* Si5GeN8 (Cc), ε_biax = +2% in the (001) plane: HSE06@PBE calculated min. direct gap 5.411 eV
* TlI, two-dimensional crystal, under an in-plane biaxial strain of +6%: rev-vdW-DF2 (remark: without LO-TO splitting) highest phonon wavenumber at q = 0 (without LO–TO splitting) 96 cm⁻¹
* TiGe2TaO6 (Fm-3m): SevenNet-l3i5 (machine-learned potential) V/N 12 Å^3/atom
* CoNi3Si4 (R3), ε_biax = -1.5% in the (0001) plane: PET-OMAD-S (machine-learned potential) V/N 11 Å^3/atom
* CrMoRu6 (Pmm2): PET-OMat-S (machine-learned potential) E_f 0.0 eV per atom
* Ga2Al2As3Bi (Pm), -1% [100] uniaxial strain: RPBE V/N 27 Å^3/atom
* TiTaC2 (P4/mmm): r2SCAN E_f -1.0 eV per atom
* Pb2ZrHfO6 (I4mm): PBE calculated min. direct gap 2.588 eV
* w-BN (P63mc), +2% uniaxial strain along [1-100]: HSE06@PBE calculated min. direct gap 9.661 eV; vs experiment: BN (hexagonal (h-BN), P63/mmc): smallest direct gap 6.45 eV (film, doped, 300 K, photocurrent excitation spectroscopy)
* Co2Ni2Al3 (R-3m), ε_biax = +2.4% in the (0001) plane: r2SCAN magnetic moment 0.5 μ_B/atom
* InSe (I4/mcm), fixed InTe cell: PBE calculated min. direct gap 0.493 eV; vs experiment: unstrained InSe (hexagonal layered): smallest direct gap 1.4 eV
* Ga3LuO6 (R3): PBE (remark: doubtful) E_f -2.2 eV per atom
* Pb4SnTe5 (R-3m): PET-OMat-S (machine-learned potential) V/N 35 Å^3/atom
* ScMn2Sb2 (P-3m1), ε_biax = +2.4% in the (0001) plane: r2SCAN calculated VBM–CBM gap 0.0 eV
* MnCo6Pt (P4/mmm), +1.5% biaxial (100) strain at constant perpendicular cell length: PBE largest atomic spin magnetic moment 2.428 μB
* BaVSe3 (P63/mmc), AFM stacking of FM (0001) layers: PBEsol V/N 24 Å^3/atom; vs experiment: BaVSe3 (P63/mmc): volume 24.87 Å³/atom (diffraction)